With DFT-PBE, we obtain for tetragonal silver indium telluride [I-42d] a Hill-averaged shear modulus GH of 13.42 GPa, a Hill-averaged Young's modulus of 35.88 GPa, an elastic tensor component C11 of 47.59 GPa, an elastic tensor component C12 of 31.00 GPa, an elastic tensor component C13 of 31.32 GPa and an elastic tensor component C33 of 47.41 GPa.
Measurements on Ge (Fd-3m) find a shear modulus of 55.3 GPa and a Young's modulus of 138 GPa. Calculations on 4H-germanium (starting from the P63/mmc structure) with MACE-MPA-0 (machine-learned potential) yield a Hill-averaged shear modulus GH of 45.04 GPa, a Hill-averaged Young's modulus of 112.9 GPa, an elastic tensor component C11 of 138.1 GPa, an elastic tensor component C12 of 50.01 GPa, an elastic tensor component C13 of 37.13 GPa and an elastic tensor component C33 of 160.4 GPa.